Computed values

ordered Ba0.5Ca0.5ZrO3 (Imm2) (+4.5% shear strain between [001] and [010]) was studied in HSE06@PBE, where its calculated min. direct gap equals 5.559 eV. BiSb3Zr4O14 (R-3m) was studied in HSE06@PBE, where its calculated min. direct gap equals 3.212 eV. Within HSE06@PBE, BiGaO3 (R-3c) is found to have a calculated min. direct gap of 3.772 eV. Within GW (G₀W₀@LDA), Te (P3_121) is found to have a calculated min. direct gap of 0.649 eV. When it is measured, the band gap is 0.33 eV. Within PBE0@PBE, In2GaAl3N6 (Cm) is found to have a calculated min. direct gap of 3.262 eV. Within HSE06 hybrid DFT, Ga3PAs2 (P3m1) is found to have a calculated min. direct gap of 1.427 eV. Within HSE06@PBE, ordered Sn0.25Ge0.25Si0.5O2 (R3m) is found to have a calculated min. direct gap of 4.937 eV. ordered Cd0.5Hg0.5S0.5Se0.5 (P3m1) was studied in vdW-DF-cx (remark: doubtful: the gap is so narrow that the bands may be crossed or inverted), where its calculated min. direct gap equals 0.129 eV.